Computed values

formula	symmetry	method	calculated band gap [eV]	observed
monoclinic Al2SiO2N2	Pm	r²SCAN	4.18	Al2SiO2N2 (beta-sialon, P63/m): band gap = 5.0 eV (ceramic)
monoclinic Cs2AsBrCl4	Cm	r²SCAN+rVV10	3.20	-
trigonal lithium hexafluorohafnate (Li2HfF6)	P-31m	HSE06	9.93	-
orthorhombic aluminum chloride oxide (AlOCl)	Pca2_1	HSE06	5.61	-
HgAl2O4	P212121	r²SCAN	2.18	-
tetragonal CuBeP	P4/nmm	r²SCAN	0.80	-
monoclinic hafnium triselenide (HfSe3)	P2_1/m	HSE06	0.95	optical gap = 1.02 eV (ZrSe3 type, diffuse reflectance spectroscopy)
rhombohedral RbF3	R-3m	HSE06	4.67	-
rhombohedral rubidium hexafluorobismuthate (RbBiF6)	R-3	HSE06	5.93	-
LuGaO3	R-3	HSE06	5.62	-
BaSrOTe	P4/nmm	r²SCAN+rVV10	1.93	-
NaAg(NO2)2	C2/m	r²SCAN	1.61	-
tetragonal Cs2LiAuI6	I4/mmm	r²SCAN+rVV10	0.77	-
KCuThS3	Cmcm	HSE06	2.99	band gap = 2.95 eV (optical measurement)
monoclinic Li3Zn2SbO6	C2/m	HSE06	4.55	-
trigonal PdPtF6	P-31c	PBE	0.94	-